Simulation summary

GGA-PBEsol predicts that SmCo3B2 [P6/mmm, hexagonal] (uniaxially strained by -3.6% along [0001]) has a volume of 10.6 Å³/atom. In experiments on unstrained SmCo3B2 (P6/mmm), the volume is 11.29 Å³/atom (diffraction).
GGA-PBEsol predicts that GePb5C2 [Pm] has a volume of 26.7 Å³/atom.
HSE gives Ti3GaN2 [P63/mmc] (at 5 GPa) a volume of 11.3 Å³/atom.
r²SCAN predicts that Ca2Au2AsSb [P3m1, trigonal] has a volume of 24.0 Å³/atom.
GGA-PBEsol gives CuAl8 [I4/mmm, tetragonal] (biaxial ε∥ = -1%, (001) plane) a volume of 15.3 Å³/atom.
PET-OMat-S (machine-learned potential) gives Ti3Ru4Ni2Al3 [P-3m1, trigonal] (ordered, space group P-3m1, 67% unlike pairs) a volume of 13.6 Å³/atom.
PET-OMat-S (machine-learned potential) predicts that δ-SnAu has a volume of 23.9 Å³/atom. When it is measured, the volume is 22.35 Å³/atom (diffraction).
r²SCAN gives Au2CuSn [Fm-3m, cubic] a volume of 17.8 Å³/atom.